Calculated properties

rocksalt CaO by DFT (PBEsol) -> volume 14 Å³ per atom [measured: volume = 13.97 Å³/atom (293 K, diffraction)]
CeAl2 in Fd-3m by DFT (PBEsol) -> energy of formation -0.4 eV per atom [measured: formation enthalpy = -39 kcal/mol (298 K)]
willemite-type Zn<sub>2</sub>GeO<sub>4</sub> by r²SCAN0 -> lattice constant a 14.179 Å, lattice constant c 9.472 Å [measured: a = 14.19, c = 9.46 Å (R-3)]
Magnéli phase W<sub>10</sub>O<sub>29</sub> by PBE+U -> energy of formation -2.2 eV per atom [measured: formation enthalpy = -16200 kJ/mol for W20O58 (monoclinic)]